{"formula": "tausonite (O₃SrTi)", "observed": "volume = 11.91 Å³/atom (diffraction)", "xc": "PBE", "average volume per atom [Å^3/atom]": 12.2}
{"formula": "KMgSb", "sg": "P4/nmm", "case": "-4.5% biaxial strain in (001), no Poisson relaxation", "xc": "PBEsol", "remark": "doubtful: the result may have an error that comes from the set-up or the analysis", "average electron effective mass [m₀]": 0.31}
{"formula": "Pb2SeTe", "sg": "P3m1", "xc": "PBE", "minimum optical phonon frequency ω_min at the Γ point (imaginary modes negative) [cm^-1]": 29.39}
{"formula": "Mg2SnSiN4", "sg": "I-4", "xc": "PET-OMat-S+D3(BJ) (machine-learned potential)", "heat of formation [eV per atom]": -0.90}
{"formula": "CGe₇Si₈", "sg": "Amm2", "case": "uniaxially strained by -1% along [100]", "xc": "PET-MAD-S 1.6 (machine-learned potential)", "E_strained − E_unstrained [meV atom⁻¹]": 0.851, "longitudinal stress in uniaxial tension (+) or compression (−) [GPa]": -1.403}
{"formula": "ReS₈V₂W", "sg": "P-6m2", "case": "constrained to the WMo₂ReS₈ lattice", "xc": "optB88-vdW", "N(E) within ~0.4 eV of EF [states/eV per atom]": 0.622}
{"formula": "F₃LiV", "sg": "R-3", "case": "(0001) plane strained biaxially by -4.5%", "xc": "PBEsol", "maximum spin magnetic moment on a single atom [μ_B]": 1.633, "direction-averaged in-plane stress σip (positive for tension) [GPa]": -4.957}
{"formula": "In3GaP4", "sg": "I422", "xc": "PBEsol", "N(E) within ~0.2 eV of EF [states/eV per atom]": 0.537}
{"formula": "Ge₃O₈Sn₅", "sg": "Cm", "case": "under 1 GPa pressure", "xc": "r2SCAN+rVV10", "average electron effective mass [m₀]": 0.39}
{"formula": "Cu₄Ga₄NiPd", "sg": "P4mm", "xc": "SevenNet-0 (machine-learned potential)", "remark": "doubtful: it relaxed to a cell whose proportions differ from the given one's by over 8%", "heat of formation [eV per atom]": -0.18}
{"formula": "CGeSi₂", "sg": "P3m1", "case": "uniaxially strained by -2.4% along [0001]", "xc": "r2SCAN", "unit cell dimension a [angstrom]": 3.468, "unit-cell parameter c [angstrom]": 5.755, "crystallographic density Dx [g/cm^3]": 3.901, "average nearest-neighbour interatomic distance [angstrom]": 2.025, "minimum first-shell coordination distance d_min of C [angstrom]": 1.892, "longest center-to-vertex distance in the C coordination polyhedron [angstrom]": 2.067}
{"formula": "Fe₄Ni₆Si₂Tb", "sg": "P4/nmm", "xc": "PBE", "average volume per atom [Å^3/atom]": 12.3}
{"formula": "C₄CrTaTi₂", "sg": "Cmmm", "case": "+2% strain along [001], no Poisson relaxation", "xc": "MACE-MPA-0 (machine-learned potential)", "E_strained − E_unstrained [meV atom⁻¹]": 6.289, "longitudinal stress in uniaxial tension (+) or compression (−) [GPa]": 9.964}
{"formula": "Co₃PtRh", "sg": "R3m", "case": "(0001) plane strained biaxially by -0.8%", "xc": "PBEsol", "unit cell dimension a [angstrom]": 2.591, "unit-cell parameter c [angstrom]": 31.29, "crystallographic density Dx [g/cm^3]": 13.00, "average nearest-neighbour interatomic distance [angstrom]": 2.485, "minimum first-shell coordination distance d_min of Co [angstrom]": 2.421, "longest center-to-vertex distance in the Co coordination polyhedron [angstrom]": 2.628}
{"formula": "GaInPSb", "sg": "P3m1", "xc": "r2SCAN+D3(BJ)", "average volume per atom [Å^3/atom]": 26.8}
{"formula": "AgF₂Li", "sg": "Pmn2₁", "xc": "PBE", "minimum optical phonon frequency ω_min at the Γ point (imaginary modes negative) [cm^-1]": 14.47, "mean electronic dielectric constant ε∞": 3.013, "mean long-wavelength refractive index": 1.736}
{"formula": "Ca2CdSnCl8", "sg": "P4mm", "xc": "PBE+D3(BJ)", "remark": "doubtful", "hole effective mass (harmonic mean over directions) [m₀]": 3.390}
{"formula": "D022 NbPd₃", "case": "(100) plane strained biaxially by -2.4%", "observed": "unstrained NbPd3 (I4/mmm): volume = 15.01 Å³/atom (diffraction)", "xc": "PBE", "average volume per atom [Å^3/atom]": 15.4}
{"formula": "AlN₄Sc₃", "sg": "P4/mmm", "xc": "PBE", "crystallographic density Dx [g/cm^3]": 4.167, "average nearest-neighbour interatomic distance [angstrom]": 2.132, "unit cell dimension a [angstrom]": 3.142, "unit-cell parameter c [angstrom]": 8.794, "average of the 6 shortest interatomic distances from the Al site [angstrom]": 2.176}
{"formula": "C₃Si₅", "sg": "Cm", "case": "(001) plane strained biaxially by -1.6%", "xc": "PBE", "theoretical band-gap energy [eV]": 0.00}
{"formula": "SnSi3O8", "sg": "C2", "case": "-1.2% biaxial strain in the (001) plane", "xc": "MACE-MPA-0 (machine-learned potential)", "average volume per atom [Å^3/atom]": 16.7}
{"formula": "Cs3ScI6", "sg": "Fm-3m", "xc": "SCAN", "remark": "doubtful: it includes the strain energy of another functional's geometry", "heat of formation [eV per atom]": -1.75}
{"formula": "Ga₂LiNaSe₄", "sg": "C222₁", "case": "uniaxially strained by +0.5% along [010]", "xc": "PBEsol", "average electron effective mass [m₀]": 0.25}
{"formula": "YIn2N3", "sg": "Immm", "xc": "PET-OMAD-S (machine-learned potential)", "heat of formation [eV per atom]": -0.53}
{"formula": "Cd2ZnS2Se", "sg": "Imm2", "case": "-1.2% uniaxial strain along [010]", "xc": "revPBE", "theoretical Eg (direct) [eV]": 1.284}
{"formula": "AlCl₄Cu", "sg": "P2/m", "case": "uniaxially strained by +1.2% along [100]", "observed": "unstrained AlCl4Cu (P-42c): optical gap = 4.39 eV (powder, diffuse reflectance)", "xc": "HSE06", "theoretical Eg (direct) [eV]": 3.659}
{"formula": "Cd₂KLaO₄", "sg": "P4/mmm", "case": "uniaxially strained by +0.5% along [100]", "xc": "SevenNet-0 (machine-learned potential)", "average volume per atom [Å^3/atom]": 16.9}
{"formula": "C₅Hf₂Ta₃", "sg": "C2/m", "case": "constrained to the Ta₃Ti₂C₅ lattice", "xc": "PBE", "average nearest-neighbour interatomic distance [angstrom]": 2.198, "average of the 6 shortest interatomic distances from the Hf site [angstrom]": 2.224}
{"formula": "Ge2InSbTe5", "sg": "Cm", "case": "+3% biaxial strain in the (100) plane", "xc": "PBE", "E_strained − E_unstrained [meV atom⁻¹]": 9.411, "direction-averaged in-plane stress σip (positive for tension) [GPa]": 1.431}
{"formula": "cubic CaCl₃Cs", "case": "+3% biaxial strain in (110), no Poisson relaxation", "xc": "PET-MAD-S 1.6+D3(BJ) (machine-learned potential)", "E_strained − E_unstrained [meV atom⁻¹]": 10.58, "direction-averaged in-plane stress σip (positive for tension) [GPa]": 1.688}
{"formula": "MoN₂Ta", "sg": "Imm2", "case": "uniaxially strained by +2.4% along [010]", "xc": "PET-OMAD-S (machine-learned potential)", "average volume per atom [Å^3/atom]": 10.3}
{"formula": "Cu3Au-type Pd₃Sn", "case": "uniaxially strained by +0.5% along [111]", "observed": "unstrained Pd3Sn (Pm-3m): volume = 15.71 Å³/atom (diffraction)", "xc": "MACE-MPA-0+D3(BJ) (machine-learned potential)", "average volume per atom [Å^3/atom]": 16.1}